First-principles data

crystal & space group & system & method & remark & result & measured \\
\hline
magnesium oxide MgO & P3m1, no. 156 & - & SevenNet-0 (machine-learned potential) & - & average volume per atom 12.3 Å³/atom & MgO (Fm-3m): volume 9.44 Å³/atom (diffraction) \\
GaIn2BP4 & Amm2 & - & WC & doubtful: it includes the strain energy of another functional's geometry & ΔH$_{f}$ -0.07 eV per atom & - \\
Pb3O4 & Pbam & +0.75% biaxial strain in the (100) plane & DFT-PBEsol & without LO-TO splitting & ω$_{max}$(Γ) 489 1/cm & unstrained Pb3O4 (minium, P42/mbc): highest zone-centre phonon 548 cm⁻¹ (powder, 295 K, micro-Raman) \\
Ta-Rh-Co-Zn compound TaRhCoZn & I$\bar{4}$m2, no. 119 & pressure: 20 GPa & DFT-r2SCAN & - & average volume per atom 12.6 Å³/atom & - \\
Cd4Se2STe & Cmmm & - & DFT-r2SCAN & - & ΔH$_{f}$ -0.59 eV per atom & - \\
Ti4IrPt & P4/mmm & - & vdW-DF2 & - & average volume per atom 16.7 Å³/atom & - \\
AgCu2Al4 & I4/mmm & - & DFT-PBEsol & - & minimum optical phonon frequency ω$_{min}$ at the Γ point (imaginary modes negative) -48.24 1/cm & - \\
ordered In$_{0.75}$Ga$_{0.25}$Te$_{0.25}$Se$_{0.25}$S$_{0.5}$ & Pm, no. 6 & - & DFT-r2SCAN & - & mean clamped-ion dielectric constant 9.586; isotropically averaged refractive index n(λ → ∞) 3.096 & - \\